| crystal | symmetry | case | method | remark | result | experiment |
|---|---|---|---|---|---|---|
| Cd4SSe3 | Cm | - | DFT (PBEsol) | - | lattice constant a 15.72 Å; lattice constant b 4.258 Å; lattice constant c 7.370 Å; density 5.476 g/cm³; mean distance to the nearest neighbour 2.580 Å; β of the conventional cell 118.0 ° | - |
| In2 S1 Sb6 Se6 Te5 | - | two-dimensional (2D) nanosheet | rev-vdW-DF2 | - | ionization potential 5.4 eV | - |
| Al1 As1 Ga4 P1 Sb3 | #1 | - | DFT (PBE) | - | volume 27 Å³ per atom | - |
| D022 VAl3 | I4/mmm | - | DFT (PBE) | doubtful | density of states within about 0.2 eV of the Fermi level 0.206 states/eV per atom | - |
| Hf1 O16 Si4 Sn2 W1 | #115 | - | DFT (PBEsol) | - | lattice constant a 6.559 Å; lattice constant c 5.999 Å | - |
| Fe2Co5 | C2/m | (100) surface, 4.1 Å film | revPBE | - | net magnetic moment 2.1 μB per atom | - |
| ThCr2Si2-type BaRh2As2 | I4/mmm | (101) surface, 3.8 Å film | r2SCAN meta-GGA | - | mean distance to the nearest neighbour 2.552 Å; distance between the film's outermost nuclei 2.581 Å; shortest distance between two atoms 2.352 Å | - |
| Ge6Si | C2/m | (001) surface, 9.2 Å film, hydrogen-capped | r2SCAN+rVV10 | - | electron affinity 3.5 eV | - |
| (11-20) Al2 Si2 Y1 surface | #164 | thickness t = 6.3 Å | WC | - | work function 4.1 eV | - |
| alpha-quartz germania | - | - | MACE-MPA-0 (machine-learned potential) | - | volume 14 Å³ per atom | volume = 13.53 Å³/atom (diffraction) |
| zinc-blende silicon carbide | - | V_Si (q = 0), C-rich limit, 54-atom supercell | MACE-MPA-0 (machine-learned potential) | - | formation energy 5.6 eV | - |
| CaMnZn2 | P4/nmm | - | DFT (PBEsol) | - | density of states within about 0.2 eV of the Fermi level 0.715 states/eV per atom; spin polarisation near the Fermi level -48.25 %; largest spin moment on one atom 3.056 μB | - |